LDA predicts that 2H-SnS2 in P-3m1 (-1% biaxial strain in the (0001) plane) (remark: without LO-TO splitting) has a top zone-centre optical mode of 345 cm^-1. Experiment gives unstrained SnS2 (P-3m1) a highest zone-centre phonon of 339 cm⁻¹ (single crystal, room-temperature far-infrared reflectivity).
r2SCAN+D3(BJ)-ATM gives Nb3Mo3C2N4 in P-3m1 a V/N of 11 Å³/atom.
PBE+D3(BJ) predicts that W3SnS5Se3 in P3m1 has a heat of formation of -0.6 eV per atom.
r2SCAN gives CuInSnO4 in Pmc21 (at 7.5 GPa) a V/N of 11 Å³/atom.
PBE+D3(BJ) predicts that bulk Janus 3R-MoSSe (+2% equibiaxial strain in (0001), other strain components zero) (remark: without LO-TO splitting) has a top zone-centre optical mode of 425 cm^-1. Measurements on MoSSe (P3m1) find a highest zone-centre phonon of 442 cm⁻¹ (film, 1 layer, 10 K, Raman).
PBE gives WS₃ in Imma, orthorhombic (+2% equibiaxial strain in (010), other strain components zero) an average DOS within approximately ±0.2 eV of the Fermi level of 0.563 states/eV per atom.
PBEsol gives ordered Hf₀.₅Zr₀.₅O₂ in P4̄m2, tetragonal (under 4 GPa) a V/N of 11 Å³/atom.
PBEsol gives TeMoO₆ in I4/m, tetragonal an electron band mass of 0.33 m_0.